Within r2SCAN+rVV10, ZrSiSb [P4/nmm] is found to have a volume of 20 Å³ per atom. AcGaO [P21/m] was studied in DFT (r2SCAN), where its volume equals 24 Å³ per atom. trigonal AcLiSbH [No. 156] was studied in DFT (r2SCAN), where its volume equals 21 Å³ per atom. tetragonal NaLiI2 (sodium lithium iodide) [No. 122] was studied in DFT (r2SCAN), where its volume equals 38 Å³ per atom. Within DFT (r2SCAN), ZrVAs [I4/mmm] is found to have a volume of 17 Å³ per atom. Within DFT (r2SCAN), trigonal Ca7Ba2B18S36 [No. 147] is found to have a volume of 22 Å³ per atom. Within r2SCAN+rVV10, NaPF6 [P1] is found to have a volume of 15 Å³ per atom. In experiments on NaPF6 (Fm-3m), the volume is 13.79 Å³/atom (diffraction). Within DFT (r2SCAN), tetragonal intermetallic Au2Zn [No. 139] is found to have a volume of 16 Å³ per atom. Within DFT (r2SCAN), orthorhombic intermetallic LaNi3Pt2 [No. 65] is found to have a volume of 16 Å³ per atom. Within hybrid DFT (HSE06), orthorhombic NaCuHfSe3 (sodium copper hafnium selenide) [No. 63] is found to have a volume of 22 Å³ per atom. In the lab, NaCuHfSe3 (Pnma) shows a volume of 22.00 Å³/atom (diffraction). hexagonal intermetallic Hg2Pb [No. 180] was studied in DFT (r2SCAN), where its volume equals 27 Å³ per atom. tetragonal CsAgCl2 (cesium silver chloride) [No. 129] was studied in r2SCAN+rVV10, where its volume equals 30 Å³ per atom. Experimentally, CsAgCl2 (Cmcm) has a volume of 29.84 Å³/atom (diffraction).